{"formula": "KScNb2O6", "sg": "I-42m", "xc": "LAK", "volume [Å3/atom]": 12.5}
{"formula": "CsSnSbBr6", "sg": "P312", "xc": "DFT (r2SCAN)", "volume [Å3/atom]": 43.6}
{"formula": "Nb2Mo2CN2", "sg": "Imm2", "xc": "DFT (r2SCAN)", "volume [Å3/atom]": 11.6}
{"formula": "CaZrSe3", "sg": "Pnma", "xc": "DFT (PBEsol)", "volume [Å3/atom]": 23.9}
{"formula": "Cd2Si2PAs3", "sg": "Cm", "case": "P1 order with 50% unlike pairs", "xc": "PET-OMat-S (machine-learned potential)", "volume [Å3/atom]": 24.4}
{"formula": "BaYCuTe2Se", "sg": "Cmc21", "xc": "DFT (PBEsol)", "volume [Å3/atom]": 28.7}
{"formula": "ordered GaSc0.5Al1.5N2P", "sg": "Cm", "case": "-1% biaxial strain in the (001) plane", "xc": "DFT (PBEsol)", "volume [Å3/atom]": 14.1}
{"formula": "Y4Ir3Au", "sg": "P4/mmm", "case": "+1% uniaxial strain along [100]", "xc": "MACE-MPA-0 (machine-learned potential)", "volume [Å3/atom]": 21.2}
{"formula": "KSc2NbO6", "sg": "R3", "xc": "DFT (PBEsol)", "volume [Å3/atom]": 12.7}
{"formula": "Heusler Co2FeIn", "xc": "DFT (LDA)", "volume [Å3/atom]": 12.3, "measured": "volume = 11.67 Å³/atom (diffraction)"}
{"formula": "NbPtIn", "sg": "P-62m", "xc": "DFT (PBEsol)", "volume [Å3/atom]": 17.4}
{"formula": "ordered In0.625Ga0.375Te0.5Se0.5", "sg": "P3m1", "case": "at 6 GPa", "xc": "r²SCAN+D3(BJ)", "volume [Å3/atom]": 26.6}
{"formula": "Y4IrTe3", "sg": "Cmmm", "case": "Cmmm order", "xc": "DFT (r2SCAN)", "volume [Å3/atom]": 28.7}
{"formula": "stannite Cu2CdGeTe4", "case": "-1.2% biaxial strain in the (001) plane", "xc": "PET-OMAD-S (machine-learned potential)", "volume [Å3/atom]": 27.9}
{"formula": "MgYCu2", "sg": "P63/mmc", "case": "at 10 GPa", "xc": "DFT (PBEsol)", "volume [Å3/atom]": 16.3}
{"formula": "Ti2W3O12", "sg": "Pbcn", "xc": "r²SCAN+D3(BJ)-ATM", "volume [Å3/atom]": 17.1}
{"formula": "WMo2S2Se4", "sg": "Cm", "case": "-3.6% biaxial strain in the (001) plane", "xc": "HSE06+D3", "volume [Å3/atom]": 18.5}
{"formula": "ordered Cd0.5Hg0.25Zn0.25S", "sg": "Pm", "case": "-3% biaxial strain in the (001) plane", "xc": "Stillinger-Weber (force field)", "volume [Å3/atom]": 22.7}
{"formula": "NbWS4", "sg": "P2/m", "xc": "rev-vdW-DF2", "volume [Å3/atom]": 18.6}
{"formula": "Lu3PtAu2", "sg": "P4/mmm", "xc": "DFT (r2SCAN)", "volume [Å3/atom]": 20.9}
{"formula": "hunchunite (Au2Pb)", "xc": "PET-OMat-S (machine-learned potential)", "volume [Å3/atom]": 22.2, "measured": "volume = 20.75 Å³/atom (diffraction)"}
{"formula": "Mg6TiO8", "sg": "Fm-3m", "case": "-1% uniaxial strain along [001]", "xc": "rigid-ion Morse (force field)", "volume [Å3/atom]": 10.3}
{"formula": "Tl2WBr6", "sg": "Fm-3m", "xc": "DFT (PBEsol)", "volume [Å3/atom]": 28.9}
{"formula": "HgSe", "sg": "R3m", "xc": "N12", "volume [Å3/atom]": 29.6, "measured": "HgSe (F-43m): volume = 27.98 Å³/atom (diffraction)"}
{"formula": "ScMnPt2", "sg": "P4/mmm", "case": "-1.2% biaxial strain in the (001) plane", "xc": "SevenNet-0 (machine-learned potential)", "volume [Å3/atom]": 16.2}
{"formula": "BeMg2Te3", "sg": "Cmc21", "xc": "PET-OMAD-S+D3(BJ) (machine-learned potential)", "volume [Å3/atom]": 28.0}
{"formula": "LaYNi4Si4", "sg": "Cmmm", "xc": "PET-OMat-S (machine-learned potential)", "volume [Å3/atom]": 15.6}
{"formula": "Hf2In2C", "sg": "R-3m", "xc": "PET-MAD-S 1.6 (machine-learned potential)", "volume [Å3/atom]": 19.3}
{"formula": "InNbP2O8", "sg": "C2/m", "case": "at 6 GPa", "xc": "r²SCAN+rVV10", "volume [Å3/atom]": 12.4}
{"formula": "BeS", "sg": "P42/mnm", "xc": "PET-OMAD-S+D3(BJ) (machine-learned potential)", "volume [Å3/atom]": 14.4}
{"formula": "IrCu3Al4", "sg": "P4/mmm", "xc": "DFT (PBEsol)", "volume [Å3/atom]": 13.0}
{"formula": "Pb2Cd2SnSe5", "sg": "P-1", "xc": "DFT (PBEsol)", "volume [Å3/atom]": 25.5}